According to r2SCAN, Ir₈Sr₃Ge₇Si [P4mm, No. 99] has a mean atomic volume of 19.4 Å3/atom.
At the r2SCAN level, Zr₂HfC₃ [C2/m, No. 12] shows a mean atomic volume of 12.9 Å3/atom.
At the r2SCAN level, Mg₇Ge₉O₂₄ [P1, No. 1] shows a mean atomic volume of 11.5 Å3/atom.
At the HSE06 level, Ru₄HgNa₃O₁₂ [R3, No. 146] shows a mean atomic volume of 12.4 Å3/atom.
According to r2SCAN, InCd₈Ag₂La [I4₁/amd, No. 141] has a mean atomic volume of 21.9 Å3/atom.
According to HSE06, Zn₂SrO₃ [Immm, No. 71] has a mean atomic volume of 12.4 Å3/atom.
At the HSE06 level, stannite SnZnCu₂Se₄ shows a mean atomic volume of 23.4 Å3/atom. In the lab, it shows a volume of 22.93 Å³/atom (diffraction).
At the r²SCAN+rVV10 level, ZrTmKSe₄ [P-1, No. 2] shows a mean atomic volume of 30.2 Å3/atom.